crystal & symmetry & case & theory & remark & result & lab value \\
\hline
(11$\bar{2}$0) rhombohedral ordered AlP$_{0.2}$As$_{0.2}$Sb$_{0.6}$ surface & R3m & 4.2 Å film & HSE06 & - & ionization potential 5.85 eV & - \\
orthorhombic PbSrHfS$_{4}$ & Cmmm & - & r2SCAN & doubtful & directional harmonic mean hole mass ⟨1/m$_{h}$*⟩⁻¹ 1.012 m0 & - \\
(100) tetragonal Ca$_{4}$BiTe$_{2}$I surface & I4/mmm & 9.5 Å film & r2SCAN & - & ionization potential 4.03 eV & - \\
ordered InTe$_{0.5}$S$_{0.5}$ & - & V$_\text{Te}^{0}$ defect in a sheet, 36-atom cell & r2SCAN & doubtful & electron affinity (EA) 4.88 eV & - \\
rhombohedral Co$_{4}$Ni$_{2}$Al$_{9}$ & R3 & - & BEEF-vdW & - & cell volume per atom 13.8 Å^3/atom & - \\
Ru2Ir3Zn & P4/mmm & (101) surface, 13.1 Å film & BLYP & - & near-Fermi-level density of states (DOS, window half-width ≈ 0.2 eV) 0.951 states/eV per atom & - \\
tetragonal Rh$_{4}$Pt$_{5}$Zn & P4/mmm & - & PBEsol & - & near-Fermi-level density of states (DOS, window half-width ≈ 0.2 eV) 1.478 states/eV per atom; G$_{H}$ 109.2 GPa; polycrystalline Young's modulus (Hill) 288.7 GPa; c$_{11}$ 438.0 GPa; c$_{12}$ 164.5 GPa; c$_{13}$ 216.8 GPa & - \\
rhombohedral ordered MgHf$_{0.5}$Ti$_{0.5}$O$_{3}$ & R3 & - & TPSS & doubtful: it includes the strain energy of another functional's geometry & formation enthalpy -3.12 eV/atom & - \\
rhombohedral Sc$_{3}$Ge$_{2}$ & R$\bar{3}$ & Ti$_\text{Sc}$ defect (13-fold site), 1 in 18 & r2SCAN & - & lattice parameter along the a axis 8.012 Å; cell length c 16.72 Å; average nearest-neighbor distance at the 13-coordinate dopant site 3.045 Å; change in average atomic volume -1.274 % & - \\
(110) cubic ordered Mg$_{0.5}$Zn$_{0.5}$La surface & Fm$\bar{3}$m & 10.7 Å film & PBEsol & - & near-Fermi-level density of states (DOS, window half-width ≈ 0.2 eV) 1.014 states/eV per atom & - \\
monoclinic BeZn$_{5}$S$_{3}$Se$_{3}$ & Cm & Br$_\text{S}$ defect (site 2 of 3), 1 in 9 & SCAN+rVV10 & doubtful: it includes the strain energy of another functional's geometry & ΔE$_{sub}$ 2.35 eV & - \\
(001) tetragonal Li$_{2}$O surface & P4$_{2}$/mnm & 9.2 Å film & SevenNet-0 (machine-learned potential) & - & surface energy per unit area 1.04 J/m^2 & - \\
MoRu$_{3}$Si$_{2}$ & - & slab model of the (110) surface, about 8 Å thick (on the ordered crystal's own axes) & MS1 & - & workfunction 4.72 eV & - \\
(0001) hexagonal RhCo$_{3}$ surface & P6$_{3}$/mmc & 8.1 Å film & HSE06 & - & calculated bandgap energy 0.00 eV & - \\
Sr2AgPdNi7Au & P-6m2 & - & PBEsol+SOC & - & near-Fermi-level density of states (DOS, window half-width ≈ 0.4 eV) 1.215 states/eV per atom; maximum spin magnetic moment on a single atom 0.472 μ_B; magnitude of the largest atomic orbital magnetic moment 0.052 μ_B & - \\
MAX-phase V$_{2}$GaC & - & Ir$_\text{Ga}$ defect, 1 in 8 & PBEsol & - & near-Fermi-level density of states (DOS, window half-width ≈ 0.4 eV) 0.551 states/eV per atom & - \\
hexagonal ZrRu$_{6}$P$_{4}$ & P$\bar{6}$m2 & V$_\text{Ru}^{0}$ defect (11-fold site), 33-atom cell & rev-vdW-DF2 & - & near-Fermi-level density of states (DOS, window half-width ≈ 0.4 eV) 0.437 states/eV per atom & - \\
HgO & C2/c & neutral H interstitial, 36-atom cell, Hg-rich & HSE06+D3(BJ) & doubtful: it includes the strain energy of another functional's geometry & defect formation enthalpy ΔH$_{f}$ 0.26 eV & - \\
triclinic BaPdI$_{4}$O$_{12}$ & P1 & V$_\text{O}^{0}$ defect (site 4 of 12), 36-atom cell & HSE12s & - & calculated maximum gap around the Fermi energy 3.246 eV; calculated energy gap between occupied and unoccupied states 3.246 eV & undoped BaPdI4O12 (P1): band gap = 1.97 eV (UV-vis diffuse reflectance) \\
monoclinic ordered In$_{0.4}$Al$_{0.6}$P$_{0.6}$As$_{0.4}$ & Cm & Sn$_\text{P}$ defect (next to 4 Al), 11.1% Sn & r2SCAN & - & lattice parameter along the a axis 13.58 Å; lattice parameter b 4.097 Å; cell length c 9.955 Å; average nearest-neighbor distance at the 4-coordinate dopant site 2.649 Å; change in average atomic volume 2.732 % & - \\
monoclinic ordered PtS$_{1.5}$Se$_{0.5}$ & P2/m & 2D sheet, 2 layers & r2SCAN & - & calculated lowest direct bandgap 1.349 eV & - \\
Hf4NbC5 & I4/m & (100) surface, 14.5 Å film & r2SCAN+SOC & - & near-Fermi-level density of states (DOS, window half-width ≈ 0.2 eV) 0.192 states/eV per atom & - \\
Ba5Hf4S13 & I4/mmm & Pb substituting for Ba (site 2 of 3), 1 in 10 & r2SCAN & doubtful: the result may have an error that comes from the set-up or the analysis & average nearest-neighbor distance at the 12-coordinate dopant site 3.512 Å & - \\
Mg2Zr2Ti & I4/mmm & - & r2SCAN & - & formation enthalpy -0.02 eV/atom & - \\